compound, symmetry, system, method, volume per atom [A^3/atom], measured
ordered Mg0.25Hg0.75S, "R3m, rhombohedral", -, MACE-MPA-0 (machine-learned potential), 26.1, -
ZrPtAl, "P-62m, hexagonal", -, PBEsol, 17.5, -
PtSi2O4, "P21/c, monoclinic", -3% uniaxial strain along [100], rev-vdW-DF2, 10.6, -
SrNbF6, "Fm-3m, cubic", -, PET-MAD-S 1.6 (machine-learned potential), 21.3, -
Sc4AsS3, "I4/mmm, tetragonal", -, PBEsol, 17.8, -
Ag2Se, P-3m1, -, WC, 19.8, "Ag2Se (P212121): volume = 19.86 Å³/atom (290 K, diffraction)"
AuSbTe2, "Cmmm, orthorhombic", -, PBEsol, 26.1, -
Ag2Li2TiS4, "I-42m, tetragonal", -2% uniaxial strain along [001], PET-OMat-S (machine-learned potential), 21.3, -